Computed values

Calculations on AgZnGaSe3 [C2221] with DFT-HSE06 yield a calculated band gap of 1.58 eV.
With Meep, on r2SCAN+rVV10 with the gap of HSE06, we obtain for triclinic Bi10Ca2O17 [P1] an efficiency of a flat lens's zone at 633 nm of 50.8 %.
With DFT-r2SCAN, we obtain for a (114)-oriented orthorhombic In3Sc3Zr2 surface [Immm] a surface energy of 1.27 J/m2.
With optB86b-vdW, we obtain for trigonal silicon monotelluride (SiTe) [P-3m1] a volume of 27.9 Å³/atom.
With HSE06 with spin-orbit coupling where it matters, at 300 K, we obtain for monoclinic AgGaTe3Zn [Cm] a density-of-states mass of the electrons in HSE06 of 0.12 mₑ.
With DFT-HSE06, we obtain for orthorhombic cadmium orthogermanate (Cd2GeO4) [Imma] a volume of 12.6 Å³/atom. In the lab, Cd2GeO4 (Pnma) shows a volume of 13.54 Å³/atom (diffraction).
With r2SCANh, we obtain for Cu2MgSiS4 [I-42m] a volume of 18.6 Å³/atom. Experimentally, Cu2MgSiS4 (Pmn21) has a volume of 18.83 Å³/atom (293 K, diffraction).
With DFT-r2SCAN, we obtain for a (111)-oriented tetragonal Cu2NiZn surface [P4/mmm] (treated as non-magnetic) a surface energy of 1.65 J/m2.
With r2SCAN+U, we obtain for triclinic La2MgMoO6 [P-1] a density of 6.47 g/cm³ and an energy above competing phases of -6 meV/atom.
With DFT-r2SCAN, we obtain for a (041)-oriented orthorhombic Nd2Pt3Sn5 surface [Cmc21] a surface energy of 0.87 J/m2.
With DFT-HSE06, we obtain for orthorhombic S2Sc2Te [Immm] a calculated least direct gap of 2.07 eV.
Calculations on Zn4SeS3 [Pmn21] with derived from AMSET without the carriers' screening of phonons (r2SCAN's bands fitted to HSE06's, with spin-orbit coupling), and from the phonons' Boltzmann equation (r2SCAN+rVV10) yield a peak figure of merit with holes at 600 K for the lattice scaled from 300 K of 0.056.